{"formula": "AuSbSSe", "sg": "R3m", "xc": "LAK", "V/N [A^3/atom]": 30}
{"formula": "CsHgBr3", "sg": "Pm-3m", "xc": "PET-OMat-S (machine-learned potential)", "V/N [A^3/atom]": 37, "lab value": "volume = 38.42 Å³/atom (diffraction)"}
{"formula": "rock-salt strontium selenide", "xc": "GGA-PBE", "V/N [A^3/atom]": 31, "lab value": "volume = 30.23 Å³/atom (diffraction)"}
{"formula": "Y3InN4", "sg": "Pm-3m", "xc": "GGA-PBE", "V/N [A^3/atom]": 15}
{"formula": "aluminum monosulfide (AlS)", "sg": "I4/mcm", "case": "at 2 GPa", "xc": "DFT-LDA", "V/N [A^3/atom]": 18}
{"formula": "Na3Cu3NAs", "sg": "Pmmm", "xc": "PET-OMAD-S (machine-learned potential)", "V/N [A^3/atom]": 26}
{"formula": "rock-salt zirconium nitride", "xc": "optB86b-vdW", "V/N [A^3/atom]": 12, "lab value": "volume = 11.99 Å³/atom (diffraction)"}
{"formula": "Y3ScSi6N8O6", "sg": "Cm", "case": "-1% [100] uniaxial strain", "xc": "SevenNet-0 (machine-learned potential)", "V/N [A^3/atom]": 12}
{"formula": "Mg3P2", "sg": "P-3m1", "xc": "GGA-PBE", "V/N [A^3/atom]": 20, "lab value": "Mg3P2 (Pn-3m): volume = 20.75 Å³/atom (diffraction)"}
{"formula": "MgZn3S4", "sg": "P3m1", "case": "+1.5% biaxial strain in the (0001) plane", "xc": "GGA-PBEsol", "V/N [A^3/atom]": 20}
{"formula": "Ga2TeSe", "sg": "R3m", "xc": "r²SCAN+D3(BJ)", "V/N [A^3/atom]": 27}
{"formula": "ordered Cd0.25Mg0.5Zn0.25S0.75Se0.25", "sg": "Cm", "case": "-1.2% biaxial strain parallel to (001)", "xc": "GGA-PBEsol", "V/N [A^3/atom]": 23}
{"formula": "zinc phosphide (Zn3P2)", "sg": "Pn-3m", "xc": "r2SCAN meta-GGA", "V/N [A^3/atom]": 18, "lab value": "Zn3P2 (P42/nmc): volume = 18.59 Å³/atom (diffraction)"}
{"formula": "Er2CrZn8", "sg": "P4/mmm", "xc": "GGA-PBE", "V/N [A^3/atom]": 19}
{"formula": "ordered VTa0.5Nb0.5O4", "sg": "Immm", "case": "antiferromagnetic order between adjacent (110) planes", "xc": "GGA-PBE", "V/N [A^3/atom]": 11}
{"formula": "ordered Sc0.6Al0.4N", "sg": "R-3m", "case": "-0.75% [11-20] uniaxial strain", "xc": "GGA-PBE", "V/N [A^3/atom]": 10}
{"formula": "indium phosphate (InPO4)", "sg": "Pnma", "xc": "r2SCAN meta-GGA", "V/N [A^3/atom]": 12, "lab value": "InPO4 (Cmcm): volume = 11.75 Å³/atom (diffraction)"}
{"formula": "Ag2ZnSiSe4", "sg": "I-4", "xc": "r2SCAN meta-GGA", "V/N [A^3/atom]": 24}
{"formula": "HfNiSi2", "sg": "Pmn21", "xc": "GGA-PBE", "V/N [A^3/atom]": 14}
{"formula": "manganese orthotitanate (Mn2TiO4)", "sg": "Fd-3m", "case": "at 10 GPa", "xc": "MACE-MPA-0 (machine-learned potential)", "V/N [A^3/atom]": 12, "lab value": "Mn2TiO4 (Fd-3m) at ambient pressure: volume = 11.67 Å³/atom (diffraction)"}
{"formula": "MoSiC2", "sg": "P-4m2", "case": "+1% biaxial strain parallel to (001)", "xc": "AM05", "V/N [A^3/atom]": 12}
{"formula": "ordered GaSe0.5S0.5", "sg": "P63mc", "case": "+0.75% biaxial strain parallel to (0001)", "xc": "PBE+D3(BJ)", "V/N [A^3/atom]": 23}
{"formula": "YSc2N3", "sg": "P-3m1", "xc": "PET-OMAD-S+D3(BJ) (machine-learned potential)", "V/N [A^3/atom]": 12}
{"formula": "ordered Ga0.5Al0.5As0.5Sb0.5", "sg": "P3m1", "case": "-1.6% biaxial strain parallel to (0001)", "xc": "PET-OMat-S (machine-learned potential)", "V/N [A^3/atom]": 26}
{"formula": "Ga4NP2As", "sg": "Amm2", "case": "at 8 GPa", "xc": "GGA-PBEsol", "V/N [A^3/atom]": 17}
{"formula": "InB3N2P2", "sg": "Pmm2", "xc": "DFT-LDA", "V/N [A^3/atom]": 14}
{"formula": "GaAlS3", "sg": "Cm", "xc": "SevenNet-0+D3(BJ) (machine-learned potential)", "V/N [A^3/atom]": 19}
{"formula": "InGaAlAs3", "sg": "P3m1", "case": "+0.75% [11-20] uniaxial strain", "xc": "GGA-PBE", "V/N [A^3/atom]": 26}
{"formula": "cubic zirconia", "case": "at 8 GPa", "xc": "GGA-PBEsol", "V/N [A^3/atom]": 10, "lab value": "ZrO2 (Fm-3m) at ambient pressure: volume = 10.99 Å³/atom (diffraction)"}
{"formula": "VNiCu", "sg": "Imm2", "xc": "GGA-PBEsol", "V/N [A^3/atom]": 11}
{"formula": "Al5P2As3", "sg": "R3m", "xc": "MACE-MPA-0+D3(BJ) (machine-learned potential)", "V/N [A^3/atom]": 22}
{"formula": "LuGa3", "sg": "Pm-3m", "xc": "GGA-PBEsol", "V/N [A^3/atom]": 18, "lab value": "volume = 18.11 Å³/atom (diffraction)"}